compound; space group; case; theory; calculated Eg [eV]; expt.
ordered CdSe0.6Te0.4; Imm2; -1.6% biaxial strain in the (010) plane; DD-r2SCANH+SOC; 1.44; CdSe0.6Te0.4 (hexagonal, P63mc): band gap 1.55 eV (film, optical absorption)